Simulation summary

Within LAK, ordered PbS0.2Se0.4Te0.4 (No. 160) is found to have a computed smallest direct gap of 1.025 eV.
NbTiSi2 (niobium titanium silicide) (No. 65) was studied in GGA-PBE, where its shear modulus (Hill average) equals 66.44 GPa and its Young's modulus (Hill average) equals 173.1 GPa.
tetragonal BaTiO3 was studied in GGA-PBEsol (remark: doubtful: it includes the strain energy of another functional's geometry), where its formation energy equals -3.2 eV per atom. As measured, it has a formation enthalpy of -394.8 kcal/mol.
Within GFN1-xTB (tight binding), ordered GaP0.4As0.4Sb0.2 (No. 8) (+1% (001) biaxial strain) is found to have an energy relative to the unstrained cell of 1.546 meV/atom and a mean in-plane stress, positive in tension of 1.016 GPa.
Within GGA-PBEsol, TaNO (No. 12) (-0.8% axial strain in the [100] direction) is found to have a volume of 13 Å³ per atom. In experiments on unstrained TaNO (C2/m), the volume is 13.51 Å³/atom (diffraction).
the Ta-Ti-Al compound TaTi2Al6 (No. 21) was studied in r²SCAN, where its volume equals 17 Å³ per atom.
Within GGA-PBE, the Hf-Pd compound Hf2Pd (No. 139) (constrained to the Ti2Pd lattice) is found to have a density of states within about 0.2 eV of the Fermi level of 0.475 states/eV per atom.
Ag2ClF (P4/mmm) was studied in LDA (remark: without LO-TO splitting), where its highest zone-center phonon equals 280 cm⁻¹.
Lu2CoSi4O12 (C2/m) was studied in PBE+U, where its volume equals 12 Å³ per atom.
Within HSE03, SnCdTe2 (tin cadmium telluride) (No. 166) is found to have a computed band gap of 0.0 eV.
Sc3Al2InN6 (scandium aluminum indium nitride) (No. 157) (constrained to the Ga3Al2InN6 lattice) was studied in rev-vdW-DF2, where its computed smallest direct gap equals 2.991 eV.
GeTiO4 (No. 65) (constrained to the GeSiO4 lattice) was studied in mBJ, where its computed band gap equals 2.8 eV.
NiAs-type MnSe (-0.5% axial strain in the [1-100] direction) was studied in GGA-PBE (remark: without LO-TO splitting), where its highest zone-center phonon equals 195 cm⁻¹.
antiperovskite Li3OF (No. 221) was studied in LDA (remark: without LO-TO splitting), where its highest zone-center phonon equals 813 cm⁻¹.
Within HSEsol, TiSnO4 (titanium tin oxide) (No. 65) is found to have a computed smallest direct gap of 3.195 eV.
AgTaO3 (silver tantalum oxide) (No. 221) (+4.5% (001) biaxial strain) was studied in GLLB-SC, where its electron effective mass equals 0.37 electron masses.
Within rev-vdW-DF2, Nb4AlC3 (P63/mmc) is found to have a density of states within about 0.4 eV of the Fermi level of 0.291 states/eV per atom.
Zn3As2 (Ia-3) (+1% biaxial strain in the (001) plane) was studied in GGA-PBE, where its volume equals 21 Å³ per atom. Measurements on unstrained Zn3As2 (Pn-3m) find a volume of 19.61 Å³/atom (diffraction).
Within GGA-PBE, TaCu (C2/m) is found to have a density of states within about 0.2 eV of the Fermi level of 0.739 states/eV per atom.
B1 ZrN (+1% axial strain in the [110] direction) was studied in GGA-PBEsol, where its density equals 7.418 g/cm³, its mean distance to the nearest neighbour equals 2.270 Å, its shortest distance from N to its first shell of neighbours equals 2.270 Å, its longest distance from N to its first shell of neighbours equals 2.278 Å and its mean transverse strain equals -0.295 %. Experiment gives unstrained ZrN (fcc, Fm-3m) a density of 7.09 g/cm³.
KFe2BiAs (potassium iron bismuth arsenide) (No. 107) (+1.5% (100) biaxial strain) was studied in GGA-PBEsol (remark: doubtful), where its energy relative to the unstrained cell equals -1.295 meV/atom.
Within r²SCAN, Ti2C (Fd-3m) (+1.6% biaxial strain in the (110) plane) is found to have a density of states within about 0.4 eV of the Fermi level of 0.471 states/eV per atom.
FeGeSiO6 (No. 3) was studied in LDA, where its mean distance from the Fe site to its 4 nearest neighbours equals 1.741 Å.
Within GGA-PBEsol, the V-Al compound VAl2 (No. 139) (remark: not the ground state) is found to have a volume of 14 Å³ per atom.